First-principles data

Boltzmann equation in PET-OMat, on a structure that the potential relaxed and DFT didn't run on BaNi2F6 (space group P-31m), temperature: 300, grain: 50 (remark: without scattering by spins) finished: direction-averaged lattice thermal conductivity at 300 K from the phonon BTE with a machine-learning interatomic potential = 2.74 W/mK, lattice thermal conductivity (LTC) along the highest-LTC direction, MLFF-based BTE, 300 K = 2.90 W/mK, lowest directional lattice thermal conductivity at 300 K from the Boltzmann transport equation with a machine-learning interatomic potential = 2.43 W/mK, κ_ph anisotropy ratio (max/min, 300 K, MLFF + BTE) = 1.19, κ_L,avg (300 K, isotopically pure, BTE, MLIP) = 2.75 W/mK, a-axis lattice thermal conductivity at 300 K (BTE, machine-learned potential) = 2.90 W/mK
Boltzmann equation in PET-OMat, on a structure that the potential relaxed and DFT didn't run on potassium nickel(IV) periodate (KNiIO6) (space group P312, #149), temperature: 300 finished: direction-averaged lattice thermal conductivity at 300 K from the phonon BTE with a machine-learning interatomic potential = 6.72 W/mK, lattice thermal conductivity (LTC) along the highest-LTC direction, MLFF-based BTE, 300 K = 9.45 W/mK, lowest directional lattice thermal conductivity at 300 K from the Boltzmann transport equation with a machine-learning interatomic potential = 1.26 W/mK, κ_ph anisotropy ratio (max/min, 300 K, MLFF + BTE) = 7.48, κ_L,avg (300 K, isotopically pure, BTE, MLIP) = 6.79 W/mK, mean relative phonon linewidth at 300 K (BTE, machine-learning potential) = 1.10 %
Boltzmann equation in PET-MAD, on a structure that the potential relaxed and DFT didn't run on MgInF5 (space group C2/c, #15), temperature: 300 finished: direction-averaged lattice thermal conductivity at 300 K from the phonon BTE with a machine-learning interatomic potential = 3.01 W/mK, lattice thermal conductivity (LTC) along the highest-LTC direction, MLFF-based BTE, 300 K = 4.34 W/mK, lowest directional lattice thermal conductivity at 300 K from the Boltzmann transport equation with a machine-learning interatomic potential = 2.16 W/mK, κ_ph anisotropy ratio (max/min, 300 K, MLFF + BTE) = 2.00, κ_L,avg (300 K, isotopically pure, BTE, MLIP) = 3.02 W/mK, mean relative phonon linewidth at 300 K (BTE, machine-learning potential) = 4.59 %
Boltzmann equation in PET-MAD, on a structure that the potential relaxed and DFT didn't run on Zn2Sn2As3P (space group C2, #5), temperature: 300 finished: direction-averaged lattice thermal conductivity at 300 K from the phonon BTE with a machine-learning interatomic potential = 18.42 W/mK, lattice thermal conductivity (LTC) along the highest-LTC direction, MLFF-based BTE, 300 K = 19.36 W/mK, lowest directional lattice thermal conductivity at 300 K from the Boltzmann transport equation with a machine-learning interatomic potential = 17.39 W/mK, κ_ph anisotropy ratio (max/min, 300 K, MLFF + BTE) = 1.11, κ_L,avg (300 K, isotopically pure, BTE, MLIP) = 18.98 W/mK, mean relative phonon linewidth at 300 K (BTE, machine-learning potential) = 0.88 % [experiment: ZnSnP0.5As1.5 (alloy, I-42d): thermal conductivity 2.8 W/(m K) (300 K, flash thermal diffusivity)]
Boltzmann equation in PET-MAD, on a structure that the potential relaxed and DFT didn't run on Be4Te3Se (space group P-43m, #215), temperature: 300 finished: direction-averaged lattice thermal conductivity at 300 K from the phonon BTE with a machine-learning interatomic potential = 37.78 W/mK, lattice thermal conductivity (LTC) along the highest-LTC direction, MLFF-based BTE, 300 K = 37.78 W/mK, lowest directional lattice thermal conductivity at 300 K from the Boltzmann transport equation with a machine-learning interatomic potential = 37.78 W/mK, κ_ph anisotropy ratio (max/min, 300 K, MLFF + BTE) = 1.00, κ_L,avg (300 K, isotopically pure, BTE, MLIP) = 49.12 W/mK, mean relative phonon linewidth at 300 K (BTE, machine-learning potential) = 0.40 %
Boltzmann equation in PET-MAD, on a structure that the potential relaxed and DFT didn't run on ZrSi2O6 (space group C2/c), temperature: 300 finished: direction-averaged lattice thermal conductivity at 300 K from the phonon BTE with a machine-learning interatomic potential = 7.92 W/mK, lattice thermal conductivity (LTC) along the highest-LTC direction, MLFF-based BTE, 300 K = 11.14 W/mK, lowest directional lattice thermal conductivity at 300 K from the Boltzmann transport equation with a machine-learning interatomic potential = 5.82 W/mK, κ_ph anisotropy ratio (max/min, 300 K, MLFF + BTE) = 1.91, κ_L,avg (300 K, isotopically pure, BTE, MLIP) = 7.98 W/mK, mean relative phonon linewidth at 300 K (BTE, machine-learning potential) = 1.34 %
Boltzmann equation in PET-OMat, on a structure that the potential relaxed and DFT didn't run on LaGdO2 (space group R-3m), temperature: 300 (remark: without scattering by electrons or spins; metallic, and in good metals electrons carry most of the heat; the lattice part leaves out scattering by electrons, so may be too high) finished: direction-averaged lattice thermal conductivity at 300 K from the phonon BTE with a machine-learning interatomic potential = 17.12 W/mK, lattice thermal conductivity (LTC) along the highest-LTC direction, MLFF-based BTE, 300 K = 19.07 W/mK, lowest directional lattice thermal conductivity at 300 K from the Boltzmann transport equation with a machine-learning interatomic potential = 13.21 W/mK, κ_ph anisotropy ratio (max/min, 300 K, MLFF + BTE) = 1.44, κ_L,avg (300 K, isotopically pure, BTE, MLIP) = 17.92 W/mK, a-axis lattice thermal conductivity at 300 K (BTE, machine-learned potential) = 19.07 W/mK
Boltzmann equation in PET-OMat, on a structure that the potential relaxed and DFT didn't run on Ca2MgCl6 (space group C2/m, #12), temperature: 300 finished: direction-averaged lattice thermal conductivity at 300 K from the phonon BTE with a machine-learning interatomic potential = 2.09 W/mK, lattice thermal conductivity (LTC) along the highest-LTC direction, MLFF-based BTE, 300 K = 3.38 W/mK, κ_L,avg (300 K, isotopically pure, BTE, MLIP) = 2.10 W/mK, mean relative phonon linewidth at 300 K (BTE, machine-learning potential) = 5.80 %, ratio of coherences' conductivity κ_C to total lattice thermal conductivity at 300 K (Boltzmann equation, machine-learned force field) = 11.00 %, MLIP-BTE ratio of four-phonon to total scattering for heat-conducting modes at T = 300 K = 14.0 %
Boltzmann equation in PET-MAD, on a structure that the potential relaxed and DFT didn't run on silver gallium disulfide (AgGaS2) (space group I-42d, #122), temperature: 300, grain: 20 finished: direction-averaged lattice thermal conductivity at 300 K from the phonon BTE with a machine-learning interatomic potential = 0.97 W/mK, lattice thermal conductivity (LTC) along the highest-LTC direction, MLFF-based BTE, 300 K = 1.02 W/mK, lowest directional lattice thermal conductivity at 300 K from the Boltzmann transport equation with a machine-learning interatomic potential = 0.88 W/mK, κ_ph anisotropy ratio (max/min, 300 K, MLFF + BTE) = 1.15, κ_L,avg (300 K, isotopically pure, BTE, MLIP) = 0.98 W/mK, mean relative phonon linewidth at 300 K (BTE, machine-learning potential) = 4.04 % [experiment: thermal conductivity 1.4 W/(m K) (chalcopyrite)]
Boltzmann equation in PET-OMat, on a structure that the potential relaxed and DFT didn't run on La4AuTe3 (space group Cmmm), temperature: 300 (remark: without scattering by electrons or spins; metallic, and in good metals electrons carry most of the heat; the lattice part leaves out scattering by electrons, so may be too high) finished: direction-averaged lattice thermal conductivity at 300 K from the phonon BTE with a machine-learning interatomic potential = 8.16 W/mK, lattice thermal conductivity (LTC) along the highest-LTC direction, MLFF-based BTE, 300 K = 8.34 W/mK, lowest directional lattice thermal conductivity at 300 K from the Boltzmann transport equation with a machine-learning interatomic potential = 8.00 W/mK, κ_ph anisotropy ratio (max/min, 300 K, MLFF + BTE) = 1.04, κ_L,avg (300 K, isotopically pure, BTE, MLIP) = 8.28 W/mK, a-axis lattice thermal conductivity at 300 K (BTE, machine-learned potential) = 8.15 W/mK
Boltzmann equation in PET-MAD, on a structure that the potential relaxed and DFT didn't run on Mg2ZnS3 (space group Cc, #9), temperature: 300 finished: direction-averaged lattice thermal conductivity at 300 K from the phonon BTE with a machine-learning interatomic potential = 14.57 W/mK, lattice thermal conductivity (LTC) along the highest-LTC direction, MLFF-based BTE, 300 K = 16.05 W/mK, lowest directional lattice thermal conductivity at 300 K from the Boltzmann transport equation with a machine-learning interatomic potential = 12.28 W/mK, κ_ph anisotropy ratio (max/min, 300 K, MLFF + BTE) = 1.31, κ_L,avg (300 K, isotopically pure, BTE, MLIP) = 15.24 W/mK, mean relative phonon linewidth at 300 K (BTE, machine-learning potential) = 0.70 %
Boltzmann equation in PET-MAD, on a structure that the potential relaxed and DFT didn't run on Hg2GeSiAs4 (space group I-4, #82), temperature: 300 finished: direction-averaged lattice thermal conductivity at 300 K from the phonon BTE with a machine-learning interatomic potential = 2.87 W/mK, lattice thermal conductivity (LTC) along the highest-LTC direction, MLFF-based BTE, 300 K = 2.88 W/mK, lowest directional lattice thermal conductivity at 300 K from the Boltzmann transport equation with a machine-learning interatomic potential = 2.84 W/mK, κ_ph anisotropy ratio (max/min, 300 K, MLFF + BTE) = 1.01, κ_L,avg (300 K, isotopically pure, BTE, MLIP) = 2.89 W/mK, mean relative phonon linewidth at 300 K (BTE, machine-learning potential) = 1.79 %
Boltzmann equation in PET-MAD, on a structure that the potential relaxed and DFT didn't run on La3GaSe6 (space group Cmc21, #36), temperature: 300 finished: direction-averaged lattice thermal conductivity at 300 K from the phonon BTE with a machine-learning interatomic potential = 1.62 W/mK, lattice thermal conductivity (LTC) along the highest-LTC direction, MLFF-based BTE, 300 K = 1.82 W/mK, lowest directional lattice thermal conductivity at 300 K from the Boltzmann transport equation with a machine-learning interatomic potential = 1.38 W/mK, κ_ph anisotropy ratio (max/min, 300 K, MLFF + BTE) = 1.32, κ_L,avg (300 K, isotopically pure, BTE, MLIP) = 1.63 W/mK, mean relative phonon linewidth at 300 K (BTE, machine-learning potential) = 1.69 %
Boltzmann equation in PET-MAD, on a structure that the potential relaxed and DFT didn't run on BaSnS3 (space group Pnma), temperature: 300 finished: direction-averaged lattice thermal conductivity at 300 K from the phonon BTE with a machine-learning interatomic potential = 2.59 W/mK, lattice thermal conductivity (LTC) along the highest-LTC direction, MLFF-based BTE, 300 K = 3.54 W/mK, lowest directional lattice thermal conductivity at 300 K from the Boltzmann transport equation with a machine-learning interatomic potential = 2.03 W/mK, κ_ph anisotropy ratio (max/min, 300 K, MLFF + BTE) = 1.75, κ_L,avg (300 K, isotopically pure, BTE, MLIP) = 2.61 W/mK, mean relative phonon linewidth at 300 K (BTE, machine-learning potential) = 2.28 %
Boltzmann equation in PET-OMat, on a structure that the potential relaxed and DFT didn't run on FeHfCl6 (space group P-31c), temperature: 300 (remark: without scattering by spins) finished: direction-averaged lattice thermal conductivity at 300 K from the phonon BTE with a machine-learning interatomic potential = 1.08 W/mK, lattice thermal conductivity (LTC) along the highest-LTC direction, MLFF-based BTE, 300 K = 1.53 W/mK, κ_L,avg (300 K, isotopically pure, BTE, MLIP) = 1.08 W/mK